{"compound": "Mg3Cd4SeTe6", "space_group": "Cm, No. 8", "method": "PBE", "remark": "doubtful: it includes the strain energy of another functional's geometry", "formation energy [eV atom⁻¹]": -0.66}
{"compound": "ScGa3Al4N8", "space_group": "Pm", "method": "PET-MAD-S 1.6 (machine-learned potential)", "formation energy [eV atom⁻¹]": -1.28}
{"compound": "α-aluminium phosphate", "method": "LDA", "remark": "doubtful: it includes the strain energy of another functional's geometry", "formation energy [eV atom⁻¹]": -2.98, "expt.": "formation enthalpy = -1734 kJ/mol, or -2.995 eV/atom (298.15 K, HF solution calorimetry of Juza et al.)"}
{"compound": "ZrNbO4", "space_group": "P-4m2, No. 115", "method": "PBEsol", "formation energy [eV atom⁻¹]": -2.99}
{"compound": "HfV3Si4", "space_group": "Pmm2", "method": "PBE", "formation energy [eV atom⁻¹]": -0.31}
{"compound": "indium niobate (InNbO4)", "space_group": "P-4m2, No. 115", "method": "PBE", "formation energy [eV atom⁻¹]": -2.08}
{"compound": "anatase hafnia", "method": "PBE", "remark": "doubtful: it includes the strain energy of another functional's geometry", "formation energy [eV atom⁻¹]": -3.45, "expt.": "HfO2 (phase not stated): formation enthalpy = -1147.7 kJ/mol"}
{"compound": "Sr2TiRuO6", "space_group": "I4/m, No. 87", "method": "PBE", "formation energy [eV atom⁻¹]": -2.46}
{"compound": "MgNb2S6", "space_group": "P42/mnm, No. 136", "method": "PBEsol", "remark": "doubtful: it includes the strain energy of another functional's geometry", "formation energy [eV atom⁻¹]": -0.86}
{"compound": "HfTiC2", "space_group": "P4/mmm", "method": "r²SCAN", "formation energy [eV atom⁻¹]": -1.05}
{"compound": "GdCr6Ge6", "space_group": "P6/mmm", "method": "PBE+U", "formation energy [eV atom⁻¹]": -0.17}
{"compound": "YGa3N4", "space_group": "Cmmm, No. 65", "method": "PET-MAD-S 1.6 (machine-learned potential)", "formation energy [eV atom⁻¹]": -0.56}